First-principles data

Bi2TeSe2 [Cm, no. 8]; rVV10; volume 32 Å^3/atom; vs expt.: Bi2TeSe2 (R-3m): volume = 29.43 Å³/atom (diffraction)
Cu2AlGaO4 [P2/m]; GGA-PBEsol; volume 10 Å^3/atom
Ta4GaSe4S4 [F-43m, no. 216]; PET-MAD-S 1.6 (machine-learned potential); volume 21 Å^3/atom
RhCo3 [Pm-3m, no. 221]; GGA-PBEsol; volume 11 Å^3/atom
CdHgTe2 [Pnma, no. 62]; r²SCAN; volume 41 Å^3/atom
GaAl3P2As2 [P3m1, no. 156]; r²SCAN+rVV10; volume 21 Å^3/atom
La2NBi [P4/nmm]; GGA-PBEsol; volume 27 Å^3/atom
HgSb2SeSCl2 [Cm, no. 8]; PET-OMat-S (machine-learned potential) (remark: doubtful: it relaxed to a cell whose proportions differ from the given one's by over 8%); volume 32 Å^3/atom
LiAl2In3S4Se4 [P-4, no. 81]; PET-OMAD-S (machine-learned potential); volume 24 Å^3/atom
CaBiO2I [I4mm, no. 107]; MACE-MPA-0 (machine-learned potential); volume 22 Å^3/atom
Ta2ZnBr6 [C2/m, no. 12]; rev-vdW-DF2; volume 24 Å^3/atom
KPrO2 [R-3m]; GGA-PBEsol; volume 17 Å^3/atom; vs expt.: volume = 17.83 Å³/atom (diffraction)
RhAu2Zn3 [P4/mmm, no. 123]; BEEF-vdW; volume 16 Å^3/atom
Cd4SSe2Te [Amm2, no. 38]; HSE; volume 30 Å^3/atom
RuSn3Pb5 [Amm2]; MACE-MPA-0 (machine-learned potential); volume 28 Å^3/atom
Fe2Pd4Ni5 [C2/m, no. 12]; MACE-MPA-0 (machine-learned potential); volume 13 Å^3/atom
ScZnSn [Pnma]; MACE-MPA-0 (machine-learned potential); volume 21 Å^3/atom
Li2MgCoN2 [R3m, no. 160]; HSE (remark: not the ground state); volume 10 Å^3/atom
Mg2ZnS2Se [Cmc21, no. 36]; PET-MAD-S 1.6 (machine-learned potential); volume 23 Å^3/atom
Pd4NiAl5 [P4/mmm, no. 123]; SevenNet-0 (machine-learned potential); volume 14 Å^3/atom
CaY2Au2AgIn3 [Imm2, no. 44]; N12; volume 23 Å^3/atom
TiTaO4 [P2/c, no. 13]; optB88-vdW; volume 11 Å^3/atom
LiDySe2 [R-3m, no. 166]; SevenNet-l3i5 (machine-learned potential); volume 23 Å^3/atom
Zn6GeO8 [Fm-3m, no. 225]; MACE-MPA-0 (machine-learned potential); volume 11 Å^3/atom